[the RPA on the volume (on r²SCAN's orbitals)] FeB-type HfSi: RPA equilibrium volume = 16.86 Å^3/atom; vs experimental value: volume = 16.97 Å³/atom (diffraction)
[AFQMC on cohesion (with the RPA's size correction)] Tl2BaO2 [R-3m]: cohesive energy from auxiliary-field quantum Monte Carlo = 3.88 eV atom⁻¹, proportion of the cohesion energy arising from correlation effects = 51.9 %